Compound  Space group  Case  Theory  Remark  Calculated band gap [eV]  experiment
orthorhombic Gd2BiO2  #69  -  DFT-HSE06  -  0.00  -
trigonal Ca2MgO3  #164  -  sX-LDA  -  5.58  -
tetragonal Ba2UCuO6(100) surface  #87  11.4 Å film  DFT-r2SCAN  -  0.97  -
Pd3Cu7  C2/m  (100) surface, 19.3 Å film  DFT-r2SCAN  -  0.00  -
tetragonal ZrNi2Si2(100) surface  #129  7.6 Å film  DFT-r2SCAN  -  0.00  -
tetragonal CeRh2Ge2(100) surface  #139  6.2 Å film  HISS  -  0.00  -
Sc3ZnGa3Ge2  P-62m  (10-10) surface, 11.8 Å film  DFT-HSE06  -  0.00  -
monoclinic V5Mo(100) surface  #12  11.0 Å film  DFT-PBEsol  -  0.00  -
orthorhombic Ru3Al2B2  #65  -  DFT-PBEsol  -  0.00  -
tetragonal Sc4PdIn3(110) surface  #123  4.6 Å film  DFT-PBEsol  -  0.00  -
RuRh4Pt4  -  (100) thin film, about 8 Å thick (on the ordered crystal's own axes), with Ni for the outermost Pt  DFT-HSE06  -  0.00  -
triclinic ordered Ta0.5Nb0.5As0.25P1.75  #1  -  DFT-HSE06  -  0.00  -
AlBiS2  R-3m  (11-20) surface, 7.0 Å film  HISS  -  0.64  -
SmSF  P4/nmm  -  HISS  doubtful  1.85  band gap 2.53 eV (optical absorption edge)
rhombohedral Ta2Mo5(10-11) surface  #166  7.6 Å film  DFT-HSE06  -  0.00  -
rhombohedral CoAg2Al2(11-20) surface  #160  8.4 Å film  DFT-HSE06  -  0.00  -
monoclinic sodium antimony disulfide(001) surface  #15  5.7 Å film  DFT-PBEsol  -  0.85  NaSbS2 (C2/c): optical gap 1.73 eV (at room temperature, by diffuse reflectance, on a powder)
trigonal ordered AlAs0.5Sb0.5(11-20) surface  #156  6.3 Å film  DFT-HSE06  -  1.26  -
monoclinic La2PtSi  #11  -  DFT-r2SCAN  -  0.00  -
rhombohedral YRhAl4Ge2(11-20) surface  #166  10.2 Å film  DFT-HSE06  -  0.00  -
InAl2P2Sb  I-4m2  -  GW (G0W0 from r2SCAN)  -  1.60  -
Cs2Pb2IBr5  Cm  -  DFT-HSE06  -  3.45  -
monoclinic Mg2BN2Br  #15  -  DFT-HSE06  -  4.62  -
brookite titania(010) surface  -  4.6 Å film  DFT-PBEsol  -  3.39  bulk TiO2 (brookite, Pbca): band gap 3.0 eV
triclinic antimony sulfide  #2  2D form, 1 layer  HSE12s  -  3.12  bulk Sb2S3 (orthorhombic, Pnma): band gap 1.7 eV (300 K)
orthorhombic CaScNi2Al4(010) surface  #38  8.0 Å film  HISS  -  0.00  -
tetragonal LaCo2B2(100) surface  #139  7.1 Å film  DFT-r2SCAN  -  0.00  bulk LaCo2B2 (I4/mmm): band gap 0 eV (metallic, no gap)
InBiTe2  R3m  (11-20) surface, 13.1 Å film  TASK  -  1.17  -
γ-manganese dioxide(001) surface  #12  6.0 Å film  r2SCAN+rVV10  not the ground state  0.33  bulk MnO2 (β): band gap 0.26 eV (thermal gap from intrinsic conduction, intrinsic conductivity vs temperature)
tetragonal ScPt2Zn(110) surface  #123  9.3 Å film  DFT-HSE06  -  0.00  -
orthorhombic RhPtGe2(010) surface  #31  5.5 Å film  HSE03  -  0.00  -
Na5InO4  Pmmn  (010) surface, 11.4 Å film  HISS  -  3.31  -